PBE+U run on CrHgMgF6 (P42nm) finished: formation energy = -2.8 eV atom⁻¹
rigid-ion Morse (force field) run on Sn2GeSiO8 (Pmmm), +2% equibiaxial strain in (100) finished: E_strain = 10.97 meV/atom, mean in-plane normal stress in the tension-positive convention = 8.083 GPa
r2SCAN run on Ga3InN2As2 (Pm) finished: mean atomic volume = 18 A^3/atom
SCAN run on cubic perovskite lead metastannate finished: mean atomic volume = 13 A^3/atom; vs experimental value: PbSnO3 (Fd-3m): volume 15.39 Å³/atom (diffraction)